First-principles data

Formula, Space group, System, lab value, Method, Result
orthorhombic VAg2BaS4(010) surface, I222, 7.0 Å film, -, HSE, total magnetic moment per atom 0.12 Bohr magnetons per atom
tetragonal BiGaNi5, P4/mmm, "Bi_Ni^{×} defect (12-fold site), 28-atom cell, from the pure elements", -, PET-OMat-S (machine-learned potential), formation energy 2.97 eV
C15 V2Ta, Fd-3m, "Pb_Ta defect, 1 in 8", -, r²SCAN, electronic density of states near the Fermi level (within about 0.4 eV) 1.003 states/eV per atom
SnCu3, -, "slab model of the (001) surface, about 10 Å thick, with Ti for the outermost Sn", -, GGA-PBEsol, electronic density of states near the Fermi level (within about 0.2 eV) 0.729 states/eV per atom
alpha-copper(II) orthovanadate, P-1, "Ta_V defect, 1 in 4", "undoped Cu3V2O8 (P-1): band gap 2.18 eV (powder, diffuse reflectance)", r²SCAN, calculated maximum bandgap in the neighbourhood of the Fermi energy 0.780 eV; calculated highest occupied to lowest unoccupied eigenvalue gap 0.780 eV
rhombohedral NiIr3B3, R-3, "Se_B defect, 8.33% Se", -, HSE, electronic density of states near the Fermi level (within about 0.4 eV) 0.259 states/eV per atom
Hg2Zn3Se5, Imm2, -, -, r2SCAN+SOC, orientationally averaged effective hole mass (harmonic average) 0.136 mₑ
tetragonal Cd3BeTe4, I-42m, -, -, r²SCAN, GH 18.42 GPa; Hill Young's modulus EH 48.59 GPa; C11 61.04 GPa; C12 36.79 GPa; C13 36.83 GPa; C33 59.85 GPa